Simulation summary

PdNa₃C₂ (P3̄1m) by DFT (r2SCAN) => total magnetic moment per atom 0.00 Bohr magnetons per atom
TlBa2I5 (I4/mcm) by DD-r²SCANH with spin-orbit coupling => DD-r2SCANH minimum direct gap minus fundamental gap 0.39 eV
PbRa₃O (Pm3̄m) by r²SCAN with spin-orbit coupling => signed inversion gap at the r2SCAN level (positive if normal, negative if inverted) -0.74 eV
CoMgB (Pnma) by r²SCAN, for the best-conducting or the mean polarisation (remark: above a zero of ε1 at 0.32 eV that is too damped to count) => ħω_p of the lowest plasmon (most conductive polarisation or polarisation average) 19.78 eV
Pt₂BaRa₃ (R3m) by DFT (r2SCAN) => average volume per atom 48.5 Å³ per atom
Sc₂LiF₇ (P4/mbm) by DFT (r2SCAN) => total magnetic moment per atom 0.00 Bohr magnetons per atom
SnCuLuS₃ (Cmcm) by DFT (r2SCAN) => theoretical VBM–CBM gap 1.34 eV
AlGaPtLi (F4̄3m) by DFT (r2SCAN) => r2SCAN electron-phonon resistivity at 300 K in the lowest-resistivity direction 8.23 μΩ cm, ratio of the largest to the smallest principal resistivity calculated with r2SCAN 1, phonon contribution to the resistivity at 77 K (Ziman formula, r2SCAN meta-GGA) 1.35 μΩ cm, temperature coefficient of the phonon-limited resistivity at 300 K in r2SCAN 0.37 % per K, Drude relaxation time at 300 K (r2SCAN) 10.9 fs, plasma energy ħω_p (r2SCAN) 7.37 eV
pyrochlore Zr₂Sm₂O₇ by DFT (r2SCAN) => average volume per atom 13.6 Å³ per atom
CaMg3Ni2H8 (C2/c) by r²SCAN+rVV10 => theoretical density 2.80 g/cm^3, formation energy ΔEcp relative to the most competing phases 37 meV atom⁻¹, E_coh 2.94 eV/atom
Li₁₁Ge₂Si₂ (C2/m) by r²SCAN+rVV10 => total magnetic moment per atom 0.00 Bohr magnetons per atom
LiSrAs (P-6m2) by DFT (r2SCAN) => static dielectric constant ε0 17.7
TaS2 (P3m1) by r²SCAN+rVV10 => heat of formation -1.20 eV/atom [experiment: TaS2 (P63/mmc): formation enthalpy -354 kJ/mol, or -1.223 eV/atom (powder, Kubaschewski's thermochemical tables)]
CsCl-type ZnAu by DFT (r2SCAN) => solar absorptance of a flat surface 18 %, plasmonic FOM (−Re ε/Im ε) at 555 nm 1.00, reflectivity R(λ = 555 nm) 69 %, visible light transmittance of a film 10 nm thick 28 %, reflectivity difference ΔR between polarisations at λ = 555 nm 0 points
TcTa (Pm3̄m) by DFT (r2SCAN) => r2SCAN square-wire resistivity ρ (w = 8 nm, T = 300 K) 21.1 μΩ cm
CrO₃ (Ama2) by DFT (r2SCAN) => heat of formation -1.64 eV/atom [experiment: formation enthalpy -585.8 kJ/mol (298 K)]